First-principles data

Q: What does PBEsol give for the (001) face of ullmannite-type PdSbS (P2₁3, #198) (9.4 Å thick)?
A: The work function is 4.8 eV.

Q: What does revPBE+D3(BJ) give for an atomically thin sheet of beta-lead(II) oxide (Pbcm, #57) (2-layer)?
A: The cleavage energy is 0.6 J/m².

Q: What does PBEsol give for Mg4Ta2Se9 (P-3c1)?
A: The lattice constant a is 6.611 Å and the lattice constant c is 18.04 Å.

Q: What does HSE06 give for the (001) face of open-framework silicon (Si24) (H-capped slab of thickness 12.7 Å)?
A: The calculated smallest direct gap is 1.173 eV.
Measurements on bulk Si (Cmcm) find a smallest direct gap of 1.39 eV (powder, optical absorption edge).

Q: What does PBE give for ZrTi₅N₆ (C2/m, #12)?
A: The shortest distance between two atoms is 2.084 Å.

Q: What does PET-OMat-S (machine-learned potential) give for GaBN₂ (R3m, #160)?
A: The formation energy is -0.5 eV per atom.

Q: What does PBEsol give for a Zn substitutional on Ga (ZnGa) (2-fold site) in PdGa₅ (I4/mcm, #140) (site fraction 1/20) (remark: doubtful)?
A: The substitution energy is 0.0 eV.

Q: What does PBEsol give for a neutral In vacancy (site 2 of 2) in In2AlN3 (Cmc21) (24-atom cell) (remark: doubtful)?
A: The largest spin moment on one atom is 0.501 μB.

Task: estimate the r2SCAN+D3(BJ)-ATM result for a neutral N vacancy (VN) (site 4 of 4) in Al₂TaNbN₄O₂ (P1, #1) (relative to the pure elements, supercell of 30 atoms) (remark: doubtful: it includes the strain energy of another functional's geometry).
Answer: formation energy 4.6 eV

Q: What does PET-OMat-S (machine-learned potential) give for CsHgBr3 (Pm-3m)?
A: The highest zone-centre vibration of the computed cell is 141.0 cm⁻¹.

Q: What does revPBE give for the (001) face of WGe₂ (tungsten digermanide) (I4/mmm, #139) (16.6 Å thick)?
A: The work function is 4.4 eV.

Task: estimate the PET-OMat-S (machine-learned potential) result for neutral interstitial N (Nᵢ) in ordered In₀.₅Sc₀.₅N (Cm, #8) (relative to the pure elements, supercell of 36 atoms).
Answer: formation energy 2.6 eV